Calculated properties

At the DFT-r2SCAN level, Ta₂AlC MAX phase (external pressure of 15 GPa) shows a volume of 13.4 Å³ per atom. At the DFT-PBEsol level, RuCo₅Cu₂ in P-6m2 shows a volume of 11.1 Å³ per atom. According to DFT-r2SCAN, RhNiSi₃Ge in Pm has a volume of 14.5 Å³ per atom. At the SevenNet-0 (machine-learned potential) level, cotunnite hafnium(IV) oxide in Pnma (ε_biax = +1.5% in the (001) plane) shows a volume of 10.3 Å³ per atom. In the lab, unstrained HfO2 (P21/c) shows a volume of 11.53 Å³/atom (diffraction).